{"compound": "Al₃Mo", "space_group": "P4/mmm, no. 123", "method": "PBEsol", "volume [Å³ per atom]": 16, "lab value": "Al3Mo (Cm): volume 15.11 Å³/atom (diffraction)"}
{"compound": "NiCo₅Fe₆", "space_group": "Pmmm, no. 47", "system": "-0.8% uniaxial deformation along [010]", "method": "MACE-MPA-0 (machine-learned potential)", "volume [Å³ per atom]": 12}